Computed values

At the DD-PBE0 level, 2H-SnS2 shows a theoretical minimum vertical band gap of 2.718 eV. Experimentally, SnS2 (P-3m1) has a smallest direct gap of 2.88 eV (optical measurement).

According to AM05+U, CuScS2 (I-42d) has a theoretical minimum vertical band gap of 1.950 eV. Experiment gives CuScS2 (P3m1) a smallest direct gap of 2.3 eV (optical absorption).

At the r2SCAN level, ZnCN2 (R-3m) (-2.4% biaxial strain in the (11-20) plane, other dimensions held) shows a theoretical minimum vertical band gap of 3.862 eV.

According to HISS, gamma-Ge3N4 (Fd-3m) has a theoretical minimum vertical band gap of 4.106 eV.